With DFT-PBEsol, we obtain for orthorhombic F6Fe2LiNa (Amm2) (ferromagnetic order) a largest on-site spin moment of 3.643 Bohr magnetons. Calculations on orthorhombic AsGa2Sb (Pmm2) (biaxial ε_∥ = +2%, (001) plane) with DFT (r2SCAN) yield a calculated VBM–CBM gap of 0.00 eV. In the lab, unstrained GaAs0.5Sb0.5 (alloy, F-43m) shows a band gap of 0.81 eV. With PBE+D3(BJ), we obtain for trigonal AlGaSSe (P3m1) an a-axis length of 3.658 Å, a unit-cell parameter c of 15.84 Å, a crystallographic density D_x of 3.758 g/cm3, a ⟨d_NN⟩ of 2.395 Å, a minimum first-shell distance around Se of 2.433 Å and a longest Se–neighbour distance in the first coordination sphere of 2.445 Å. With PET-OMat-S (machine-learned potential), we obtain for tetragonal Cs2I6SnZn (P4/m) a lowest ω_opt(Γ) (< 0 if imaginary) of -111.1 cm^-1. With GLLB-SC, we obtain for trigonal Al6As5Sb (P3m1) an electron band mass of 0.34 m_0. Calculations on Bi-II with DFT-PBEsol (remark: doubtful) yield a volume of 32.3 Å^3/atom. Measurements on Bi (R-3m) find a volume of 35.38 Å³/atom (diffraction). With SevenNet-0 (machine-learned potential), we obtain for monoclinic Ga3LuO6 (Cm) (+2.4% (010) biaxial strain, out-of-plane dimension fixed) a strain-induced change in total energy of 13.28 meV atom⁻¹ and an average in-plane normal stress (+ tensile, − compressive) of 6.981 GPa. Calculations on MgZnSe2 (P3m1) with DFT-PBEsol (remark: without LO-TO splitting) yield a highest-frequency Γ mode without LO–TO splitting of 328 cm^-1. Calculations on cubic Be2Ti (Fd-3m) (at a pressure of 9 GPa) with DFT (r2SCAN) yield an a-axis length of 6.298 Å, a crystallographic density D_x of 3.505 g/cm3, a ⟨d_NN⟩ of 2.355 Å and an average of the 16 shortest interatomic distances from the Ti site of 2.640 Å. In the lab, Be2Ti (Cu2Mg type (C15), Fd-3m) at ambient pressure shows a = 6.448 Å. In the lab, Be2Ti (Fd-3m) at ambient pressure shows a density of 3.23 g/cm³. Calculations on cubic As3Ga4Sb (P-43m) with DFT-PBEsol yield an isotropic shear modulus μ (Hill approximation) of 36.47 GPa, an E_VRH of 91.91 GPa, an elastic stiffness c11 of 98.59 GPa, an elastic stiffness c12 of 46.52 GPa, an elastic stiffness c44 of 45.70 GPa and a VRH Poisson's ratio of 0.260. With PET-MAD-S 1.6 (machine-learned potential), we obtain for orthorhombic Si2Ta2TiZr (Amm2) (remark: without LO-TO splitting) a highest-frequency Γ mode without LO–TO splitting of 383 cm^-1. Calculations on rhombohedral GaN5Sc2Y2 (R3m) (biaxial ε_∥ = -3%, (0001) plane) with DFT-PBEsol yield a calculated smallest valence-to-conduction band gap at the same k-point of 0.853 eV. With PET-OMAD-S (machine-learned potential), we obtain for a sheet of SeSn2Te (biaxial in-plane strain ε = +3%) a strain-induced change in total energy of 17.31 meV atom⁻¹ and a mean in-plane stress (σ_xx + σ_yy)/2 (negative in compression) of 1.819 N/m. With DFT (LDA), we obtain for monoclinic Al3Ga2InSb6 (Pm) (remark: doubtful: it includes the strain energy of another functional's geometry) a formation enthalpy of -0.12 eV per atom. Calculations on tetragonal CoSn8Y2 (P4/mmm) with SevenNet-0 (machine-learned potential) yield a volume of 24.5 Å^3/atom. With DFT-PBEsol, we obtain for Li2NbBiO6 (R3) (R3 order with 70% unlike pairs) an a-axis length of 5.346 Å, a unit-cell parameter c of 14.29 Å, a crystallographic density D_x of 5.800 g/cm3 and a ⟨d_NN⟩ of 2.015 Å. With DFT-PBEsol, we obtain for SrCaZr2O6 (P4/mmm) a formation enthalpy of -3.28 eV per atom. Calculations on trigonal AlC2Nb4Ru (P-3m1) (+4.5% [0001]/[11-20] shear strain) with DFT (r2SCAN) yield a ⟨d_NN⟩ of 2.311 Å, a minimum first-shell distance around C of 2.166 Å and a longest C–neighbour distance in the first coordination sphere of 2.197 Å. With DFT (r2SCAN), we obtain for rhombohedral BiFeO3 (biaxial ε_∥ = +1.5%, (0001) plane) a magnetic moment per atom of 0.00 Bohr magnetons per atom. In the lab, BiFeO3 (perovskite) shows a saturation moment per atom of 0.01 μB (in a saturating field, 5 K, weak ferromagnetism of canted antiferromagnet, epitaxial film, SQUID magnetometry). Calculations on trigonal LuO3Y (P3m1) with DFT-PBEsol yield a θ_D from the mean sound velocity of 356.0 K. Calculations on trigonal CoScSeTe (P3m1) with DFT (LDA) yield a DOS near E_F (about ±0.2 eV) of 0.782 states/eV per atom and a ⟨v_F⟩ of 2.956 10⁵ m/s. Calculations on orthorhombic GeSc2Se2Te2 (Imm2) with DFT (r2SCAN) yield a formation enthalpy of -1.12 eV per atom. With PET-OMat-S (machine-learned potential), we obtain for orthorhombic PbSc2Si (Pmn2_1) a formation enthalpy of -0.46 eV per atom. With DFT-PBE, we obtain for NaCoO2 (P-3m1) an energy difference ΔE with respect to the R-3m phase of 45.40 meV atom⁻¹.